Computed values

| crystal | symmetry | system | theory | remark | result | experiment |
|---|---|---|---|---|---|---|
| triclinic C12H16Cl2CuN4O2 | P-1, no. 2 | - | HSE06+D3(BJ) | - | volume 10 Å³/atom | volume = 10.06 Å³/atom (123 K, diffraction) |
| hexagonal CdZnCe | P-62m, no. 189 | - | rMS-RPBEl | doubtful: it includes the strain energy of another functional's geometry | energy of formation -0.2 eV/atom | - |
| In2CuAu3Sn3 | P3m1 | - | r2SCAN | - | energy of formation -0.1 eV/atom | - |
| tetragonal Sc2Sr2O5 | P4/mmm, no. 123 | - | HISS | doubtful | hole mass (harmonic mean over directions) 1.105 m_e | - |
| tetragonal ordered PbSe0.8Te0.2 | I4/mmm, no. 139 | - | r2SCAN | - | energy of formation -0.6 eV/atom | - |
| MgYRh2Sn2 | P-3m1 | - | r²SCAN+SOC | - | volume 20 Å³/atom | - |
| WFePt6 | P4/mmm | - | LDA | doubtful: it includes the strain energy of another functional's geometry | energy of formation -0.2 eV/atom | - |
| cubic Cu7Cr | Fm-3m, no. 225 | - | MACE-MPA-0 (machine-learned potential) | - | bulk modulus 126 GPa | - |
| tetragonal ZnSr3 | P4/mmm, no. 123 | +3% (001) biaxial strain | SCAN | - | density of states within about 0.2 eV of the Fermi level 0.980 states/eV per atom; mean Fermi velocity 3.433 10⁵ m/s | - |
| tetragonal ordered MgHf0.5Zr0.5RhGa | P-4m2, no. 115 | - | GAM | - | energy of formation -0.5 eV/atom | - |
| trigonal ZnSnTe2 | P3m1, no. 156 | - | PET-MAD-S 1.6+D3(BJ) (machine-learned potential) | without LO-TO splitting | top optical phonon 214 cm-1 | - |
| orthorhombic ordered HfSi0.5Ge0.5O4 | Cmmm, no. 65 | - | r2SCAN | - | volume 10 Å³/atom | - |